Compound & Space group & System & Theory & Computed band gap [eV] & observed \\
\hline
r-BN & R3m & at 4.5 GPa & HSE06 & 5.19 & BN (3-layer polytype, R3m) at ambient pressure: optical gap = 5.95 eV (8 K, micro-photoluminescence) \\
TaVSi & No. 129 & - & LDA & 0.00 & - \\